Ni2Cu3 [R-3m]; rev-vdW-DF2; net magnetic moment: 0.06 μB per atom
Hf4 S6 Se4 Ti1 [P3m1]; HSE06+D3(BJ); mean electron effective mass: 0.94 electron masses
Si6 Ta1 W1 Zr1 [Fmm2]; DFT (r2SCAN); resistivity at 300 K: 23.8 μΩ cm
K2BaTa2O7 [I4/mmm], at 4 GPa; DFT-PBEsol (remark: without LO-TO splitting); highest zone-center phonon frequency: 821 cm⁻¹
Sn5SiGe2 [Cm]; hybrid DFT (HSE06); energy of mixing from Si3Ge and Sn3Ge in the C2/m structure: 26.22 meV/atom
Al2 Li2 S3 Se1 [C2]; DFT-PBEsol; lowest optical phonon at the zone centre (negative if imaginary): 100.1 cm⁻¹
Be1 Te4 Zn3 [P-43m], +3% biaxial (001) strain at constant perpendicular cell length; BLYP+D3(BJ)-ATM (remark: without LO-TO splitting); highest zone-center phonon frequency: 390 cm⁻¹
A15 Cr₃Si; HSE12s+SOC; volume: 10.9 Å³ per atom [observed: volume = 11.81 Å³/atom (diffraction)]
Ba2 I6 Rb1 Tl1 [R3]; HISS; calculated smallest direct gap: 5.037 eV
Mo1 Ta4 Ti1 [C2/m], ε_[100] = -1.5%, uniaxial; PET-OMat-S (machine-learned potential); energy relative to the unstrained cell: 1.825 meV/atom; uniaxial stress, positive in tension: -2.213 GPa
scheelite ZrGeO₄; DFT (r2SCAN); bulk modulus: 228 GPa [observed: bulk modulus = 238 GPa]
C4 Hf1 Sc1 Ti2 [P2/m]; DFT (r2SCAN); volume: 11.3 Å³ per atom